Relaxed structures from a DFT study of interstitial Pd in Sc2O3 (Ia-3)

They can include metastable forms and reference structures, such as a clean host or a free molecule. Learned potentials proposed many of the starting structures, and made any amorphous part.

A periodic cell (O48PdSc32), relaxed in r2SCAN with forces of up to 0.23 eV/Å left:
81
Lattice="0 0 -9.8336 0 9.8336 0 9.8336 0 0" pbc="T T T"
Sc 7.357 2.054 -9.81
Sc 9.831 9.794 -9.814
O 3.542 1.266 -8.94
O 6.3 3.605 -8.925
O 1.38 6.209 -8.94
O 8.433 8.516 -8.904
O 0.933 3.523 -8.572
O 5.854 6.268 -8.573
O 3.99 8.385 -8.596
O 6.223 0.882 -8.483
O 8.918 1.369 -8.529
O 3.639 3.952 -8.472
O 1.3 8.854 -8.463
O 8.539 5.842 -8.44
Sc 4.967 2.429 -7.82
Sc 9.825 7.364 -7.759
Sc 2.147 4.954 -7.452
Sc 7.026 4.875 -7.404
Sc 2.845 9.768 -7.433
Sc 7.727 9.805 -7.38
Sc 4.935 7.338 -7.063
Sc 0.047 2.43 -7.04
O 4.202 1.227 -6.358
O 1.398 0.902 -6.342
O 8.555 3.946 -6.318
O 3.657 5.843 -6.346
O 6.22 8.841 -6.325
O 5.834 3.495 -6.228
O 0.948 6.327 -6.247
O 8.894 8.394 -6.222
O 1.55 3.68 -6.003
O 8.435 1.239 -5.887
O 6.347 6.174 -5.898
O 3.542 8.498 -5.89
Sc 2.874 2.153 -5.194
Sc 9.771 5.034 -4.989
Sc 7.362 2.759 -4.926
Sc 4.966 4.938 -4.93
Sc 2.474 6.999 -4.944
Sc 7.383 7.696 -4.936
Sc 4.948 9.731 -4.924
Sc 0.026 9.776 -4.95
Pd 0.78 2.738 -4.335
O 6.298 1.243 -3.984
O 3.615 3.637 -4.03
O 8.416 6.177 -3.981
O 1.423 8.505 -4.004
O 3.569 0.949 -3.637
O 1.269 5.844 -3.564
O 3.966 6.288 -3.649
O 5.855 8.386 -3.641
O 8.723 3.487 -3.518
O 6.184 3.965 -3.531
O 8.518 8.813 -3.548
O 0.46 1.015 -3.287
Sc 4.934 2.441 -2.82
Sc 9.829 7.361 -2.813
Sc 2.773 4.863 -2.508
Sc 2.066 9.825 -2.48
Sc 7.041 9.794 -2.468
Sc 7.698 4.896 -2.439
Sc 4.895 7.342 -2.126
Sc 9.74 2.417 -1.907
O 1.27 3.974 -1.377
O 6.179 5.84 -1.403
O 3.619 8.88 -1.439
O 8.469 0.865 -1.285
O 5.833 1.366 -1.309
O 3.958 3.497 -1.326
O 8.877 6.3 -1.298
O 0.933 8.424 -1.308
O 3.497 6.169 -0.979
O 6.299 8.512 -0.964
O 1.383 1.271 -0.871
O 8.394 3.625 -0.857
Sc 2.453 2.796 -0.009
Sc 4.902 4.896 -0.038
Sc 9.823 4.916 0.001
Sc 7.364 7.005 -0.013
Sc 2.455 7.703 -0.05
Sc 4.91 9.8 -0.045

A periodic cell (O48PdSc32, charge +1, atomic moments summing to 1 μB), relaxed in r2SCAN with forces of up to 0.12 eV/Å left:
81
Lattice="0 0 -9.8336 0 9.8336 0 9.8336 0 0" pbc="T T T"
O 6.272 3.593 -8.967
O 1.421 6.23 -8.967
O 3.534 1.292 -8.93
O 8.496 8.546 -8.938
O 8.906 1.394 -8.577
O 0.948 3.539 -8.573
O 5.85 6.292 -8.564
O 4.001 8.443 -8.574
O 6.221 0.926 -8.461
O 3.637 3.987 -8.471
O 1.353 8.975 -8.528
O 8.554 5.839 -8.44
Sc 0.165 7.486 -7.873
Sc 4.894 2.434 -7.772
Sc 6.848 4.828 -7.456
Sc 2.843 0.011 -7.402
Sc 2.136 4.95 -7.406
Sc 7.742 9.823 -7.408
Sc 0.018 2.446 -7.071
Sc 4.918 7.379 -7.032
O 8.52 3.932 -6.358
O 1.299 0.924 -6.34
O 3.667 5.842 -6.337
Pd 8.629 6.096 -6.262
O 1.133 6.414 -6.263
O 6.224 8.919 -6.31
O 3.98 1.399 -6.234
O 5.825 3.501 -6.234
O 8.914 8.395 -6.237
O 8.447 1.274 -5.89
O 1.434 3.62 -5.895
O 3.55 8.563 -5.879
O 6.21 6.243 -5.8
Sc 0.012 0.002 -4.942
Sc 4.917 0.032 -4.942
Sc 2.476 2.089 -4.939
Sc 7.369 2.802 -4.945
Sc 4.898 4.916 -4.922
Sc 2.513 7.067 -4.927
Sc 7.28 7.817 -4.863
Sc 0.219 4.751 -4.735
O 6.318 1.296 -4
O 3.498 3.625 -3.983
O 8.469 6.196 -4.024
O 1.397 8.56 -3.997
O 0.939 1.403 -3.659
O 3.637 0.949 -3.552
O 8.907 3.495 -3.636
O 4.007 6.303 -3.626
O 5.815 8.492 -3.611
O 6.216 3.966 -3.545
O 1.331 5.88 -3.499
O 8.531 8.906 -3.537
Sc 4.92 2.463 -2.828
Sc 0.009 7.4 -2.83
Sc 2.121 0.013 -2.491
Sc 7.02 0.028 -2.458
Sc 2.846 4.92 -2.456
Sc 7.719 4.909 -2.473
Sc 0.014 2.448 -2.112
Sc 4.929 7.376 -2.115
O 8.553 0.95 -1.421
O 1.295 3.984 -1.424
O 6.221 5.858 -1.413
O 3.647 8.91 -1.428
O 5.858 1.399 -1.31
O 3.984 3.524 -1.31
O 8.894 6.315 -1.316
O 0.949 8.454 -1.327
O 1.408 1.302 -0.974
O 8.445 3.633 -0.957
O 3.544 6.217 -0.956
O 6.332 8.544 -0.944
Sc 0.014 0.029 -0.057
Sc 2.503 7.756 -0.062
Sc 4.933 0.001 -0.02
Sc 7.382 2.1 -0.029
Sc 2.465 2.818 -0.019
Sc 0.015 4.914 -0.032
Sc 4.903 4.916 -0.047
Sc 7.388 7.027 -0.016

A periodic cell (O48PdSc32, charge +4), relaxed in HSE06 with forces of up to 0.11 eV/Å left:
81
Lattice="0 0 -9.8336 0 9.8336 0 9.8336 0 0" pbc="T T T"
O 3.535 1.289 -8.904
O 6.294 3.631 -8.931
O 1.418 6.194 -8.894
O 8.293 8.502 -8.74
O 8.897 1.403 -8.557
O 3.94 8.431 -8.564
O 0.956 3.526 -8.548
O 3.645 3.993 -8.473
O 6.026 6.46 -8.515
O 1.289 8.918 -8.473
O 6.203 0.98 -8.444
O 8.518 6.009 -8.289
Sc 4.879 2.451 -7.741
Sc 0.251 7.371 -7.715
Sc 2.804 0.035 -7.39
Sc 7.718 0.235 -7.379
Sc 7.051 4.671 -7.384
Sc 2.132 4.87 -7.374
Pd 7.386 7.367 -7.381
Sc 0.057 2.453 -7.022
Sc 4.685 7.366 -7.049
O 6.252 8.728 -6.474
O 1.291 0.911 -6.291
O 8.566 3.924 -6.32
O 3.647 5.819 -6.29
O 3.98 1.378 -6.215
O 5.872 3.503 -6.208
O 0.996 6.307 -6.2
O 8.743 8.277 -6.249
O 6.475 6.236 -6.022
O 1.4 3.616 -5.861
O 3.518 8.545 -5.871
O 8.475 1.274 -5.832
Sc 0.041 0.039 -4.858
Sc 4.861 0.026 -4.88
Sc 2.463 2.105 -4.924
Sc 7.392 2.791 -4.883
Sc 4.882 4.843 -4.891
Sc 0.017 4.902 -4.915
Sc 2.467 7.011 -4.876
Sc 7.383 7.702 -4.682
O 6.294 1.276 -4.006
O 3.548 3.616 -3.987
O 1.394 8.536 -3.977
O 8.447 6.187 -3.936
O 0.946 1.371 -3.629
O 8.906 3.519 -3.628
O 4.009 6.278 -3.643
O 5.836 8.461 -3.644
O 3.632 0.931 -3.547
O 6.218 3.965 -3.538
O 1.305 5.848 -3.533
O 8.56 8.882 -3.514
Sc 4.927 2.449 -2.813
Sc 0.05 7.361 -2.801
Sc 7.025 0.042 -2.464
Sc 2.814 4.91 -2.469
Sc 7.745 4.863 -2.465
Sc 2.122 9.828 -2.462
Sc 0.009 2.457 -2.118
Sc 4.885 7.378 -2.13
O 8.552 0.94 -1.391
O 1.304 3.974 -1.384
O 6.21 5.857 -1.416
O 3.631 8.89 -1.398
O 5.862 1.386 -1.302
O 3.989 3.534 -1.301
O 8.934 6.278 -1.286
O 0.926 8.461 -1.288
O 3.542 6.202 -0.954
O 6.323 8.55 -0.994
O 1.386 1.288 -0.944
O 8.475 3.629 -0.923
Sc 7.387 7.036 -0.247
Sc 0.075 4.879 -0.051
Sc 4.894 4.866 -0.073
Sc 2.469 7.727 -0.055
Sc 4.918 0.002 -0.015
Sc 0.054 0.06 -0.037
Sc 7.376 2.115 -0.047
Sc 2.471 2.799 -0.007

A periodic cell (O48PdSc32, charge +3, net moment 1 μB), relaxed in HSE06:
81
Lattice="0 0 -9.8336 0 9.8336 0 9.8336 0 0" pbc="T T T"
O 3.536 1.283 -8.906
O 6.283 3.594 -8.936
O 1.409 6.207 -8.889
O 8.334 8.503 -8.752
O 8.907 1.405 -8.55
O 5.875 6.303 -8.586
O 3.951 8.432 -8.562
O 0.948 3.536 -8.546
O 3.632 3.976 -8.466
O 1.298 8.919 -8.472
O 6.216 0.954 -8.438
O 8.498 5.979 -8.34
Sc 4.885 2.436 -7.748
Sc 0.218 7.398 -7.702
Sc 2.813 0.025 -7.386
Sc 7.753 0.211 -7.356
Sc 7.017 4.694 -7.408
Sc 2.123 4.88 -7.377
Pd 7.384 7.369 -7.382
Sc 4.718 7.34 -7.062
Sc 0.051 2.468 -7.017
O 6.271 8.759 -6.424
O 1.304 0.928 -6.298
O 8.553 3.95 -6.326
O 3.638 5.819 -6.291
O 3.988 1.368 -6.218
O 5.862 3.5 -6.214
O 0.985 6.306 -6.202
O 8.894 8.434 -6.178
O 6.435 6.235 -6.011
O 1.399 3.622 -5.857
O 3.527 8.531 -5.875
O 8.486 1.311 -5.828
Sc 0.041 0.018 -4.882
Sc 4.883 0.013 -4.898
Sc 2.467 2.1 -4.923
Sc 7.392 2.803 -4.894
Sc 0.011 4.911 -4.922
Sc 4.895 4.859 -4.898
Sc 2.464 7.013 -4.882
Sc 7.42 7.739 -4.721
O 6.306 1.274 -4.005
O 3.553 3.617 -3.997
O 8.45 6.201 -3.952
O 1.408 8.537 -3.963
O 0.961 1.385 -3.621
O 8.908 3.526 -3.629
O 4.004 6.284 -3.648
O 5.856 8.455 -3.642
O 3.642 0.923 -3.55
O 6.219 3.964 -3.544
O 1.302 5.846 -3.532
O 8.567 8.889 -3.485
Sc 4.926 2.446 -2.817
Sc 0.047 7.364 -2.796
Sc 2.12 0.001 -2.461
Sc 7.026 0.031 -2.457
Sc 2.816 4.904 -2.469
Sc 7.743 4.873 -2.474
Sc 0.01 2.458 -2.114
Sc 4.889 7.373 -2.135
O 8.55 0.941 -1.386
O 1.294 3.982 -1.38
O 6.202 5.849 -1.445
O 3.634 8.891 -1.398
O 5.862 1.379 -1.301
O 3.974 3.518 -1.309
O 8.913 6.283 -1.288
O 0.932 8.455 -1.283
O 3.527 6.201 -0.967
O 6.319 8.537 -0.978
O 1.382 1.288 -0.934
O 8.463 3.631 -0.925
Sc 7.349 7 -0.209
Sc 0.041 0.046 -0.032
Sc 7.377 2.102 -0.037
Sc 2.469 2.805 -0.007
Sc 0.053 4.892 -0.033
Sc 4.894 4.887 -0.049
Sc 2.472 7.726 -0.048
Sc 4.925 9.827 -0.008

A periodic cell (O48PdSc32, charge +2, net moment 2 μB), relaxed in HSE06 with forces of up to 0.20 eV/Å left:
81
Lattice="0 0 -9.8336 0 9.8336 0 9.8336 0 0" pbc="T T T"
O 3.54 1.283 -8.905
O 6.292 3.597 -8.924
O 1.433 6.201 -8.902
O 8.444 8.536 -8.871
O 8.906 1.416 -8.549
O 0.958 3.526 -8.548
O 3.641 3.977 -8.46
O 5.899 6.311 -8.549
O 3.974 8.432 -8.546
O 1.323 8.91 -8.475
O 6.22 0.945 -8.445
O 8.552 5.882 -8.441
Sc 0.197 7.382 -7.752
Sc 4.893 2.437 -7.743
Sc 2.812 0.024 -7.384
Sc 7.755 0.181 -7.367
Sc 7.013 4.723 -7.397
Sc 2.122 4.881 -7.38
Pd 7.385 7.369 -7.382
Sc 0.042 2.47 -7.02
Sc 4.738 7.355 -7.012
O 1.295 0.928 -6.304
O 8.548 3.959 -6.318
O 3.613 5.827 -6.289
O 6.216 8.855 -6.323
O 3.977 1.379 -6.215
O 5.864 3.488 -6.214
O 0.961 6.306 -6.218
O 8.871 8.429 -6.215
O 1.397 3.622 -5.858
O 6.326 6.202 -5.893
O 3.503 8.538 -5.862
O 8.477 1.306 -5.84
Sc 0.026 0.008 -4.896
Sc 4.9 0.012 -4.91
Sc 2.465 2.102 -4.916
Sc 7.387 2.797 -4.896
Sc 0.007 4.911 -4.924
Sc 4.913 4.885 -4.908
Sc 2.452 7.008 -4.89
Sc 7.371 7.74 -4.735
O 6.308 1.28 -3.99
O 3.544 3.618 -3.985
O 8.448 6.205 -3.972
O 1.394 8.535 -3.976
O 0.946 1.378 -3.63
O 8.907 3.523 -3.634
O 3.992 6.292 -3.638
O 5.842 8.463 -3.611
O 3.633 0.931 -3.54
O 6.219 3.964 -3.539
O 1.299 5.848 -3.537
O 8.552 8.89 -3.501
Sc 4.921 2.449 -2.818
Sc 0.036 7.367 -2.811
Sc 2.115 0.002 -2.462
Sc 2.817 4.903 -2.469
Sc 7.748 4.878 -2.48
Sc 7.023 0.028 -2.449
Sc 0.015 2.456 -2.112
Sc 4.899 7.371 -2.119
O 8.551 0.942 -1.391
O 1.303 3.974 -1.39
O 6.216 5.848 -1.43
O 3.637 8.892 -1.394
O 5.861 1.382 -1.296
O 3.99 3.528 -1.3
O 8.928 6.276 -1.319
O 0.944 8.445 -1.292
O 3.543 6.202 -0.955
O 6.321 8.533 -0.959
O 1.393 1.287 -0.944
O 8.461 3.624 -0.94
Sc 7.4 6.998 -0.196
Sc 0.022 0.019 -0.023
Sc 7.383 2.106 -0.034
Sc 2.469 2.803 -0.014
Sc 0.035 4.893 -0.02
Sc 4.911 4.897 -0.032
Sc 2.485 7.73 -0.041
Sc 4.928 9.826 -0.006

A periodic cell (O48PdSc32, charge +1, net moment 1 μB), relaxed in HSE06:
81
Lattice="0 0 -9.8336 0 9.8336 0 9.8336 0 0" pbc="T T T"
Sc 2.426 2.825 -9.827
O 1.301 6.271 -8.966
O 3.533 1.308 -8.919
O 6.29 3.611 -8.903
O 8.412 8.56 -8.905
O 5.837 6.308 -8.553
O 3.952 8.47 -8.561
O 6.222 0.902 -8.496
O 8.888 1.41 -8.543
O 0.899 3.588 -8.544
O 8.505 5.869 -8.456
O 1.264 8.916 -8.452
O 3.591 3.995 -8.404
Sc 4.974 2.361 -7.822
Sc 9.77 7.425 -7.755
Sc 1.963 5.081 -7.486
Sc 2.802 0.001 -7.377
Sc 7.719 0.013 -7.379
Sc 7.001 4.923 -7.399
Sc 4.897 7.427 -7.063
Sc 9.816 2.472 -7.026
O 3.566 6.05 -6.401
O 1.273 0.936 -6.282
O 8.516 3.977 -6.309
O 6.209 8.917 -6.304
O 4.026 1.29 -6.249
O 5.811 3.556 -6.198
O 0.871 6.332 -6.236
O 8.872 8.469 -6.219
Pd 3.57 3.707 -6.104
O 8.426 1.306 -5.86
O 6.323 6.246 -5.873
O 1.385 3.635 -5.843
O 3.503 8.582 -5.845
Sc 7.366 2.804 -4.913
Sc 9.802 4.933 -4.912
Sc 2.43 7.055 -4.95
Sc 7.375 7.763 -4.921
Sc 4.911 9.817 -4.924
Sc 9.786 9.819 -4.917
Sc 2.367 1.937 -4.824
Sc 5.1 5.128 -4.75
O 6.282 1.306 -3.968
O 8.416 6.215 -3.981
O 1.357 8.551 -3.981
O 3.487 3.599 -3.935
O 0.871 1.35 -3.59
O 8.876 3.532 -3.63
O 3.947 6.337 -3.618
O 5.851 8.426 -3.624
O 3.592 0.915 -3.513
O 6.205 3.994 -3.503
O 1.269 5.868 -3.546
O 8.52 8.899 -3.532
Sc 4.89 2.452 -2.802
Sc 9.813 7.38 -2.819
Sc 7.003 0.005 -2.463
Sc 2.765 4.929 -2.447
Sc 7.727 4.931 -2.445
Sc 2.063 9.813 -2.43
Sc 9.806 2.467 -2.097
Sc 4.894 7.396 -2.087
O 8.52 0.947 -1.392
O 1.26 3.988 -1.389
O 6.178 5.862 -1.397
O 3.596 8.895 -1.392
O 5.835 1.396 -1.3
O 3.945 3.538 -1.276
O 8.858 6.319 -1.302
O 0.908 8.457 -1.296
O 8.419 3.632 -0.95
O 6.278 8.549 -0.951
O 1.365 1.307 -0.927
O 3.498 6.216 -0.931
Sc 9.812 0.017 0.001
Sc 7.373 2.102 -0.024
Sc 4.893 4.93 -0.003
Sc 9.775 4.93 -0.029
Sc 7.342 7.034 -0.008
Sc 2.431 7.759 -0.013
Sc 4.894 9.831 -0.035

A periodic cell (O48PdSc32), relaxed in HSE06 with forces of up to 0.12 eV/Å left:
81
Lattice="0 0 -9.8336 0 9.8336 0 9.8336 0 0" pbc="T T T"
Sc 4.931 9.817 -9.816
O 6.246 3.553 -8.962
O 8.517 8.534 -8.954
O 3.525 1.282 -8.908
O 1.426 6.221 -8.933
O 0.941 3.528 -8.564
O 8.511 5.713 -8.579
O 8.893 1.393 -8.546
O 5.794 6.231 -8.535
O 4.001 8.439 -8.535
O 1.363 8.963 -8.503
O 6.216 0.914 -8.441
O 3.613 3.962 -8.449
Sc 4.878 2.413 -7.756
Sc 0.2 7.454 -7.817
Sc 6.931 4.72 -7.452
Sc 2.833 0.014 -7.369
Sc 7.755 0.003 -7.362
Sc 2.104 4.911 -7.385
Sc 9.832 2.468 -7.029
Sc 4.912 7.363 -6.994
Pd 7.888 6.861 -6.864
O 1.3 0.962 -6.313
O 8.504 3.948 -6.332
O 3.599 5.853 -6.31
O 3.96 1.397 -6.208
O 5.814 3.489 -6.223
O 0.969 6.332 -6.245
O 9.033 8.575 -6.236
O 6.215 8.953 -6.233
O 8.437 1.317 -5.852
O 1.359 3.653 -5.864
O 3.522 8.546 -5.855
O 6.174 6.234 -5.717
Sc 9.779 4.97 -4.971
Sc 0.004 0.04 -4.917
Sc 4.896 0.03 -4.907
Sc 2.436 2.133 -4.924
Sc 7.362 2.814 -4.914
Sc 4.876 4.915 -4.91
Sc 2.447 7.03 -4.914
Sc 7.296 7.819 -4.716
O 6.299 1.303 -3.962
O 3.498 3.631 -3.973
O 1.388 8.566 -3.975
O 8.42 6.246 -3.946
O 8.885 3.556 -3.653
O 0.943 1.416 -3.632
O 1.263 5.862 -3.556
O 3.952 6.311 -3.616
O 5.785 8.501 -3.551
O 3.61 0.964 -3.53
O 6.185 3.973 -3.527
O 8.531 8.933 -3.487
Sc 4.902 2.465 -2.809
Sc 0.007 7.386 -2.811
Sc 2.109 0.015 -2.467
Sc 2.784 4.92 -2.479
Sc 7.717 4.917 -2.468
Sc 6.995 0.036 -2.417
Sc 9.825 2.479 -2.133
Sc 4.899 7.366 -2.083
O 8.54 0.955 -1.398
O 1.283 3.971 -1.418
O 6.201 5.854 -1.392
O 3.634 8.908 -1.39
O 5.842 1.39 -1.283
O 3.952 3.526 -1.306
O 8.896 6.311 -1.318
O 0.954 8.452 -1.301
O 1.387 1.306 -0.964
O 8.436 3.616 -0.965
O 3.515 6.206 -0.955
O 6.307 8.535 -0.917
Sc 0.008 0.022 -0.031
Sc 7.381 2.084 -0.013
Sc 2.451 2.809 -0.013
Sc 0 4.91 -0.041
Sc 4.882 4.907 -0.021
Sc 7.385 6.994 -0.005
Sc 2.502 7.753 -0.038

A periodic cell (O48PdSc32, charge +2), relaxed in HSE06:
81
Lattice="0 0 -9.8336 0 9.8336 0 9.8336 0 0" pbc="T T T"
Sc 2.472 2.819 -9.83
Sc 4.927 9.826 -9.828
O 8.568 8.634 -9.06
O 3.541 1.294 -8.895
O 6.304 3.634 -8.874
O 1.413 6.213 -8.91
O 8.909 1.455 -8.572
O 0.941 3.542 -8.54
O 3.983 8.425 -8.527
O 1.356 8.938 -8.49
O 6.223 0.957 -8.445
O 3.64 3.997 -8.438
O 8.51 6.01 -8.36
O 5.959 6.379 -8.439
Sc 0.193 7.428 -7.791
Sc 4.893 2.445 -7.732
Sc 7.781 0.157 -7.463
Sc 2.825 0.019 -7.379
Sc 2.092 4.896 -7.369
Pd 7.375 7.374 -7.374
Sc 6.968 4.758 -7.286
Sc 0.023 2.47 -7.017
Sc 4.723 7.32 -6.958
O 6.239 8.739 -6.389
O 1.275 0.917 -6.311
O 8.526 3.957 -6.304
O 3.561 5.81 -6.26
O 8.791 8.37 -6.31
O 3.974 1.373 -6.209
O 5.841 3.46 -6.177
O 0.933 6.324 -6.222
O 8.445 1.28 -5.875
O 1.375 3.62 -5.854
O 3.503 8.534 -5.839
O 6.181 6.114 -5.689
Sc 4.886 0.009 -4.897
Sc 9.828 0.009 -4.902
Sc 2.444 2.095 -4.92
Sc 7.369 2.778 -4.877
Sc 4.859 4.861 -4.86
Sc 9.823 4.921 -4.922
Sc 2.423 7.002 -4.878
Sc 7.306 7.66 -4.743
O 6.293 1.265 -3.986
O 1.358 8.537 -4
O 3.477 3.586 -3.916
O 8.438 6.191 -3.946
O 0.918 1.365 -3.654
O 3.627 0.909 -3.556
O 8.891 3.525 -3.631
O 3.946 6.29 -3.595
O 5.823 8.458 -3.617
O 6.192 3.929 -3.489
O 1.275 5.846 -3.529
O 8.524 8.872 -3.534
Sc 4.898 2.441 -2.789
Sc 0.021 7.375 -2.811
Sc 7.028 0.032 -2.455
Sc 7.721 4.882 -2.46
Sc 2.114 9.829 -2.477
Sc 2.801 4.919 -2.439
Sc 0.018 2.473 -2.126
Sc 4.894 7.373 -2.104
O 8.557 0.986 -1.426
O 1.288 4.005 -1.359
O 6.225 5.876 -1.381
O 3.64 8.902 -1.387
O 5.858 1.39 -1.285
O 3.998 3.55 -1.262
O 8.927 6.291 -1.299
O 0.97 8.458 -1.32
O 1.439 1.329 -0.999
O 6.311 8.556 -0.969
O 8.457 3.649 -0.929
O 3.558 6.21 -0.916
Sc 7.444 7.088 -0.172
Sc 0.056 0.054 -0.056
Sc 7.381 2.136 -0.038
Sc 0.03 4.905 -0.018
Sc 4.922 4.905 -0.013
Sc 2.494 7.746 -0.037

A periodic cell (O48PdSc32, charge +4), relaxed in DD-RSH-CAM:
81
Lattice="0 0 -9.8336 0 9.8336 0 9.8336 0 0" pbc="T T T"
O 3.538 1.292 -8.9
O 6.29 3.638 -8.927
O 1.412 6.195 -8.893
O 8.278 8.497 -8.736
O 8.896 1.396 -8.556
O 3.931 8.438 -8.563
O 6.204 0.99 -8.451
O 0.96 3.53 -8.547
O 3.643 3.992 -8.48
O 6.031 6.476 -8.51
O 1.283 8.915 -8.476
O 8.514 6.015 -8.275
Sc 4.877 2.453 -7.74
Sc 0.25 7.366 -7.708
Sc 2.801 0.035 -7.391
Sc 7.711 0.234 -7.385
Sc 7.059 4.672 -7.379
Sc 2.135 4.869 -7.373
Pd 7.386 7.368 -7.381
Sc 4.685 7.372 -7.056
Sc 0.058 2.451 -7.024
O 6.256 8.723 -6.489
O 1.293 0.913 -6.284
O 8.565 3.915 -6.313
O 3.653 5.823 -6.288
O 8.738 8.263 -6.253
O 3.976 1.374 -6.217
O 5.873 3.509 -6.208
O 1.005 6.3 -6.201
O 6.491 6.241 -6.028
O 1.398 3.613 -5.863
O 3.524 8.543 -5.871
O 8.479 1.268 -5.836
Sc 4.85 0.029 -4.873
Sc 2.462 2.106 -4.923
Sc 7.394 2.786 -4.882
Sc 4.875 4.834 -4.888
Sc 0.022 4.899 -4.911
Sc 2.468 7.011 -4.875
Sc 0.045 0.045 -4.848
Sc 7.388 7.695 -4.683
O 6.287 1.277 -4.004
O 3.55 3.611 -3.984
O 1.39 8.534 -3.973
O 8.454 6.188 -3.928
O 5.839 8.463 -3.65
O 0.949 1.37 -3.624
O 8.903 3.522 -3.626
O 4.007 6.272 -3.641
O 3.627 0.933 -3.548
O 6.22 3.96 -3.543
O 1.307 5.85 -3.535
O 8.559 8.88 -3.522
Sc 4.926 2.446 -2.812
Sc 0.051 7.36 -2.799
Sc 7.027 0.042 -2.466
Sc 2.815 4.911 -2.471
Sc 7.742 4.862 -2.465
Sc 2.122 9.827 -2.459
Sc 0.009 2.459 -2.119
Sc 4.884 7.378 -2.132
O 8.549 0.944 -1.388
O 1.309 3.971 -1.383
O 6.21 5.858 -1.409
O 3.628 8.888 -1.395
O 5.866 1.383 -1.305
O 3.987 3.535 -1.306
O 8.93 6.275 -1.28
O 0.928 8.467 -1.29
O 3.546 6.204 -0.957
O 6.315 8.55 -1.002
O 1.386 1.293 -0.947
O 8.482 3.627 -0.926
Sc 7.381 7.043 -0.247
Sc 0.086 4.875 -0.058
Sc 4.891 4.859 -0.083
Sc 2.467 7.727 -0.055
Sc 4.914 0.007 -0.019
Sc 0.061 0.07 -0.042
Sc 7.375 2.119 -0.048
Sc 2.474 2.799 -0.006

A periodic cell (O48PdSc32, charge +3, net moment 1 μB), relaxed in DD-RSH-CAM:
81
Lattice="0 0 -9.8336 0 9.8336 0 9.8336 0 0" pbc="T T T"
O 3.542 1.284 -8.903
O 6.282 3.596 -8.929
O 1.399 6.21 -8.887
O 8.324 8.494 -8.742
O 5.879 6.308 -8.58
O 3.945 8.437 -8.558
O 8.906 1.396 -8.548
O 0.951 3.542 -8.543
O 3.63 3.972 -8.47
O 1.296 8.914 -8.475
O 6.22 0.96 -8.443
O 8.487 5.988 -8.329
Sc 4.886 2.435 -7.746
Sc 0.214 7.395 -7.699
Sc 2.81 0.025 -7.386
Sc 7.752 0.206 -7.361
Sc 7.018 4.699 -7.403
Sc 2.126 4.88 -7.378
Pd 7.384 7.369 -7.382
Sc 4.722 7.344 -7.065
Sc 0.049 2.469 -7.018
O 6.282 8.751 -6.435
O 1.306 0.932 -6.294
O 8.55 3.945 -6.321
O 3.64 5.825 -6.289
O 3.986 1.363 -6.22
O 5.863 3.509 -6.216
O 0.991 6.302 -6.206
O 8.889 8.43 -6.184
O 6.445 6.244 -6.021
O 1.393 3.62 -5.861
O 3.537 8.528 -5.877
O 8.487 1.309 -5.835
Sc 0.041 0.016 -4.885
Sc 4.882 0.015 -4.895
Sc 2.466 2.102 -4.923
Sc 7.392 2.8 -4.894
Sc 0.009 4.914 -4.924
Sc 4.891 4.855 -4.896
Sc 2.463 7.014 -4.883
Sc 7.424 7.738 -4.725
O 6.301 1.277 -4
O 3.556 3.613 -3.991
O 1.402 8.534 -3.961
O 8.455 6.205 -3.946
O 3.639 0.927 -3.554
O 0.963 1.379 -3.62
O 8.904 3.532 -3.627
O 6.221 3.961 -3.55
O 3.999 6.278 -3.646
O 5.861 8.458 -3.646
O 1.304 5.85 -3.537
O 8.564 8.887 -3.493
Sc 4.925 2.447 -2.813
Sc 0.047 7.365 -2.793
Sc 2.122 0.001 -2.463
Sc 7.028 0.03 -2.456
Sc 2.814 4.904 -2.467
Sc 7.741 4.875 -2.474
Sc 0.011 2.458 -2.117
Sc 4.889 7.372 -2.137
O 8.548 0.943 -1.38
O 1.297 3.977 -1.377
O 6.206 5.851 -1.437
O 3.632 8.888 -1.393
O 5.865 1.373 -1.303
O 3.973 3.525 -1.31
O 8.907 6.28 -1.285
O 0.936 8.46 -1.285
O 3.533 6.205 -0.969
O 6.314 8.533 -0.984
O 1.379 1.292 -0.939
O 8.469 3.628 -0.93
Sc 7.344 7.001 -0.205
Sc 0.044 0.049 -0.034
Sc 7.377 2.105 -0.037
Sc 2.47 2.803 -0.008
Sc 0.054 4.89 -0.035
Sc 4.894 4.888 -0.046
Sc 2.472 7.724 -0.047
Sc 4.927 9.825 -0.006
